DFT results

Within r2SCANh, Zn8Ge4Si4SbP15 (P1) is found to have a cell volume per atom of 19.8 Å³/atom.
Within r2SCAN+rVV10, Y<sub>4</sub>ZnTe<sub>3</sub> (Cmcm, orthorhombic) is found to have a largest atomic magnetic moment of 0.13 Bohr magnetons, a saturation magnetisation μ_0M_s of 0.03 T, a spin polarization ratio at the Fermi energy (absolute value) of 18 % and a ferromagnetic stabilization energy relative to the lowest competing magnetic order of 9 meV per magnetic atom.
Within evGW0, Mg<sub>4</sub>(CN<sub>2</sub>)N<sub>2</sub> (Pnma, orthorhombic) is found to have a calculated band-gap energy of 4.07 eV.
La2N (R-3m) was studied in r2SCAN+D4, where its magnetic moment equals 0.29 μB/atom.
Within HSE06, Cu2InBTe4 (I-4, No. 82) is found to have a hole Fermi surface complexity factor (HSE06) of 0.9, a m<sub>h</sub>* in the lightest direction (HSE06) of 0.41 mₑ, a largest principal hole effective mass (HSE06) of 0.42 mₑ, a smallest HSE06 direct gap between the top two valence bands near the band edge of 0.06 eV, an assured hole Fermi surface complexity factor (HSE06) of 0.9 and an assured HSE06 hole DOS effective mass of 0.38 mₑ.
Within r2SCAN, Sr<sub>7</sub>MgAl<sub>12</sub>O<sub>24</sub>Se<sub>2</sub>(12-32) (R3m, rhombohedral) is found to have a surface formation energy of 1.32 J m⁻².
Within r2SCAN, RbMgBO<sub>3</sub> (P2<sub>1</sub>3, cubic) is found to have a formation energy from the elements of -2.62 eV/atom.
When Bi(TeO3)I (P4/nmm) is measured, the volume is 19.68 Å³/atom (293 K, diffraction). Within r2SCAN+D4, Bi(TeO3)I (P21/c) is found to have a cell volume per atom of 21.1 Å³/atom.
Within r2SCAN+U with 0 eV on Mn, hausmannite (manganese(II,III) oxide) (u: Mn 0) is found to have an oxygen evolution overpotential η of 0.42 V, a ΔG(OH* → O*) of 1.61 eV and an OH adsorption free energy of 0.84 eV.
MAX-phase Zr<sub>2</sub>InN was studied in LDA, where its bulk modulus B equals 154 GPa.
Within r2SCAN+rVV10, Rb<sub>6</sub>Si<sub>10</sub>O<sub>23</sub> (Amm2, orthorhombic) is found to have a formation energy from the elements of -2.87 eV/atom.
LiIn<sub>2</sub>AsTe<sub>2</sub> (Cc, monoclinic) (NSP calculation) was studied in r2SCAN, where its cell volume per atom equals 31.6 Å³/atom.
Within r2SCAN, Zn<sub>7</sub>BeTe<sub>8</sub>O<sub>32</sub>(001) (C2, monoclinic) is found to have a surface formation energy of 0.95 J m⁻².
HfZr<sub>3</sub>O<sub>8</sub>(112) (I-42m, tetragonal) was studied in HSE06, as a correction to r2SCAN, where its electron affinity χ calculated with HSE06 equals 2.39 eV and its ionisation potential at the HSE06 level equals 8.25 eV.
Within G0W0 with the Bethe-Salpeter equation (from r2SCAN), MgCdO<sub>2</sub> (R-3m, rhombohedral) is found to have a lowest zero-momentum exciton energy E<sub>X</sub> (G0W0/BSE) of 3.70 eV and a calculated exciton binding energy included in the optical gap of 0.25 eV.
Within r2SCAN, CaCu<sub>2</sub>O<sub>3</sub>(110) (Pmmn, orthorhombic) is found to have a r²SCAN adsorption energy E<sub>ads</sub> of molecularly adsorbed H<sub>2</sub> of -0.13 eV.
BaMnF5 (P212121) was studied in HSE06, where its calculated minimum direct band gap equals 3.76 eV and its calculated band gap with SOC equals 3.75 eV.
SrIr<sub>4</sub>B<sub>4</sub> (P4<sub>2</sub>/n, tetragonal) was studied in r2SCAN, where its formation energy from the elements equals -0.53 eV/atom.
ZrNi<sub>2</sub>Si<sub>2</sub>(103) (I4/mmm, tetragonal) was studied in r2SCAN (remark: on (103), N next to Zr, H to Ni and Zr), where its energy barrier for NH<sub>3</sub> dissociation from the molecularly adsorbed state (r²SCAN) equals 1.32 eV, its dissociative adsorption barrier of gas-phase NH<sub>3</sub> (r2SCAN) equals 0.20 eV and its r2SCAN TS energy for NH<sub>3</sub> dissociation relative to the gas-phase molecule and clean surface equals 0.203 eV.
MgZn<sub>2</sub>S<sub>3</sub> (Cmc2<sub>1</sub>, orthorhombic) was studied in a fit to the RPA's screening (on r2SCAN's bands), where its inverse range of the dielectric screening equals 1.25 Å⁻¹.
Sc<sub>2</sub>CoAl<sub>4</sub>Ge<sub>2</sub>(001) (I4/mmm, tetragonal) (NSP calculation) was studied in r2SCAN, where its E<sub>vac</sub> − E<sub>F</sub> equals 3.23 eV.
Pt<sub>5</sub>ZnAl<sub>2</sub> (Cmmm, orthorhombic) was studied in r2SCAN+rVV10, where its ρ equals 15.85 g/cc, its formation energy with respect to competing phases equals 3 meV per atom, its cohesive energy equals 5.80 eV/atom and its density of states at the Fermi level equals 0.14 per eV per atom.
Within r2SCAN, Ca<sub>7</sub>MgPt<sub>24</sub>O<sub>48</sub> (Cmmm, orthorhombic) is found to have a formation energy from the elements of -1.23 eV/atom.
Within r2SCAN, Al<sub>35</sub>IrN<sub>36</sub> (P3m1, trigonal) is found to have a rigidity modulus of 118 GPa and an elastic modulus (E) of 297 GPa.